Calculated properties

Q: What does MS0 give for a 2D sheet of WMo2Se4Te2?
A: The calculated maximum gap around the Fermi energy is 1.347 eV and the calculated E_LUMO − E_HOMO is 1.347 eV.

Task: estimate the HSE06+D3 result for a neutral vacant Sn site (site 1 of 2) in MgCd3Sn2O6 [No. 6] (supercell of 24 atoms).
Answer: calculated maximum gap around the Fermi energy 1.114 eV and calculated E_LUMO − E_HOMO 1.114 eV

Measurements on ZrSSe (alloy, P-3m1) find a band gap of 1.32 eV (optical absorption).
Q: What does MS-PBEl give for ZrSSe [No. 10]?
A: The calculated maximum gap around the Fermi energy is 0.670 eV and the calculated E_LUMO − E_HOMO is 0.670 eV.

Q: What does r2SCAN+rVV10 give for substitutional C on the N site (site 6 of 8) in Ga2AlB5N8 [No. 160] (3.12% C substitution)?
A: The calculated maximum gap around the Fermi energy is 1.638 eV and the calculated E_LUMO − E_HOMO is 0.000 eV.

Q: What does PBEsol give for Rb2In2As2O [No. 12]?
A: The calculated maximum gap around the Fermi energy is 0.785 eV and the calculated E_LUMO − E_HOMO is 0.785 eV.

Q: What does HSE06 give for substitutional Ge on the Sn site in MgPbSnS3 [No. 156] (1 in every 4 substituted)?
A: The calculated maximum gap around the Fermi energy is 0.703 eV and the calculated E_LUMO − E_HOMO is 0.703 eV.

Experiment gives undoped Y2O3 (cubic, Ia-3) a band gap of 5.6 eV.
Task: estimate the LDA result for substitutional Ge on the O site (site 3 of 5) in monoclinic yttrium(III) oxide (1 in every 27 substituted).
Answer: calculated maximum gap around the Fermi energy 1.916 eV and calculated E_LUMO − E_HOMO 0.172 eV

Task: estimate the rev-vdW-DF2 result for B substituting for As in Sb2AsS2 [C2/m] (1 in 6).
Answer: calculated maximum gap around the Fermi energy 0.448 eV and calculated E_LUMO − E_HOMO 0.448 eV

Task: estimate the r2SCAN0 result for ZrSnS2Se2 [C2/m].
Answer: calculated maximum gap around the Fermi energy 1.265 eV and calculated E_LUMO − E_HOMO 1.265 eV

Q: What does DD-r2SCANH give for substitutional In on the W site in strontium tungstate [No. 15] (1 in every 4 substituted)?
A: The calculated maximum gap around the Fermi energy is 2.396 eV, the calculated E_LUMO − E_HOMO is 1.590 eV, the net μ_spin per cell is 3 μ_B and the maximum atom-resolved spin moment is 0.869 μ_B.

Q: What does LDA give for AlBP2 [No. 31]?
A: The calculated maximum gap around the Fermi energy is 0.482 eV and the calculated E_LUMO − E_HOMO is 0.482 eV.

In experiments on undoped Na2GeSe3 (P21/c), the band gap is 2.6 eV (absorption edge in optical transmission).
Q: What does r2SCAN give for substitutional P on the Se site (site 2 of 3) in Na2GeSe3 [No. 14] (1 in every 12 substituted) (remark: doubtful)?
A: The calculated maximum gap around the Fermi energy is 0.865 eV.

Q: What does HSE06 give for InGa3P3Sb [No. 25]?
A: The calculated maximum gap around the Fermi energy is 0.635 eV and the calculated E_LUMO − E_HOMO is 0.635 eV.

Experiment gives BaSi2 (Pnma) a band gap of 1.24 eV (diffuse reflectance).
Task: estimate the HSE06 result for orthorhombic barium disilicide.
Answer: calculated maximum gap around the Fermi energy 1.261 eV and calculated E_LUMO − E_HOMO 1.261 eV

Task: estimate the HSE06 result for substitutional Zn on the Ga site (site 2 of 2) in Ga3AlAs2Sb2 [No. 5] (1 in every 12 substituted).
Answer: calculated maximum gap around the Fermi energy 1.178 eV and calculated E_LUMO − E_HOMO 0.000 eV

Experiment gives In0.75Ga0.25P (P63mc) a band gap of 1.6 eV (nanostructure, 10 K, photoluminescence assigned to band-to-band emission).
Q: What does HSE06 give for In3GaP4 [I212121]?
A: The calculated maximum gap around the Fermi energy is 1.621 eV and the calculated E_LUMO − E_HOMO is 1.621 eV.